Formula	Space group	System	Theory	Remark	Formation energy [eV per atom]	measured
BiSbSc8Te6	Immm, orthorhombic	-	DFT-r2SCAN	-	-1.22	-
AsCTi3	Cmcm, orthorhombic	-	DFT-PBEsol	-	-1.00	-
BaO4U	Pbcm, orthorhombic	-	SevenNet-0 (machine-learned potential)	-	-3.27	formation enthalpy = -1994 kJ/mol, or -3.444 eV/atom (compiled experimental value)
Ge4Ti3Zr2	P21/c, monoclinic	-	DFT-HSE06	doubtful: it includes the strain energy of another functional's geometry	-0.92	-
La3Ag2NiGa2Sn	Amm2	-	DFT-r2SCAN	-	-0.53	-
AgAlScZn	F-43m, cubic	-	DFT-PBEsol	-	-0.36	-
Mo2Pt12W	I4/m, tetragonal	-	DFT-r2SCAN	-	-0.28	-
Cd2HgSSe2	Cmc21, orthorhombic	-	SevenNet-l3i5 (machine-learned potential)	-	-0.47	-
CdS4Sn5Te2	C2/m, monoclinic	-	DFT-PBEsol	-	-0.36	-
Cu4GeS8TiZn2	Pm, monoclinic	-	rVV10	doubtful: it includes the strain energy of another functional's geometry	-0.71	-
HfNi2Te3	C2/m, monoclinic	-	MACE-MPA-0 (machine-learned potential)	-	-0.51	-
Al2BaPt	Cmcm, orthorhombic	-	DFT-PBEsol	-	-0.77	-
AlLaPt4Zn2	R-3m, rhombohedral	-	DFT-PBEsol	-	-0.80	-
HfSe8TaTi2	Cm, monoclinic	2D sheet, 1 layer	r2SCAN+D3(BJ)	-	-1.16	-
Ga2Ni2Sr	I4/mmm, tetragonal	-	SevenNet-0 (machine-learned potential)	-	-0.41	-
Ag2S	P212121, orthorhombic	-	PET-OMAD-S (machine-learned potential)	-	-0.03	Ag2S (P21/c): formation enthalpy = -7.6 kcal/mol (298 K)
AsIn3P2	Pm, monoclinic	-	DFT-r2SCAN	-	-0.38	-
Al3B5N5P3	Cm	sheet, 1 layer	rVV10	-	-0.57	-
CdCuP4Si2	I-4, tetragonal	-	DFT-r2SCAN	-	-0.19	-
B2C2Ca	I4/mcm, tetragonal	-	PET-OMat-S (machine-learned potential)	-	-0.37	-
Ag5Al2	R-3m, rhombohedral	-	N12	doubtful: it includes the strain energy of another functional's geometry	-0.02	-
Pb3SeSn3Te5	P2/m, monoclinic	-	mBEEF	doubtful: it includes the strain energy of another functional's geometry	-0.33	-
CrO6Pd2	C2/m, monoclinic	-	r2SCAN+rVV10	-	-0.96	-
Ni2SnY2	Immm, orthorhombic	-	r2SCAN+rVV10	-	-0.61	-
Al2BP2As	I-4m2	-	DFT-r2SCAN	-	-0.35	-
Co5Pd	P-3m1, trigonal	-	SevenNet-0 (machine-learned potential)	-	0.06	-
Pd3PtTe8	C2/m, monoclinic	-	HSE06+D3(BJ)	doubtful: it includes the strain energy of another functional's geometry	-0.44	-
ZnCdMnNbO6	P1	-	DFT-HSE06	-	-1.92	-
HfS3Se3Zr2	Cm, monoclinic	-	DFT (LDA)	doubtful: it includes the strain energy of another functional's geometry	-1.61	-
AlGaN12Sc8Y2	Cm, monoclinic	-	DFT-PBEsol	doubtful: it relaxed to a cell whose proportions differ from the given one's by over 8%	-1.75	-
Au2InY	P63/mmc, hexagonal	-	DFT-HSE06	doubtful: it includes the strain energy of another functional's geometry	-0.76	-
Ga2LaSc2	I4/mmm, tetragonal	-	DFT-HSE06	doubtful: it includes the strain energy of another functional's geometry	-0.59	-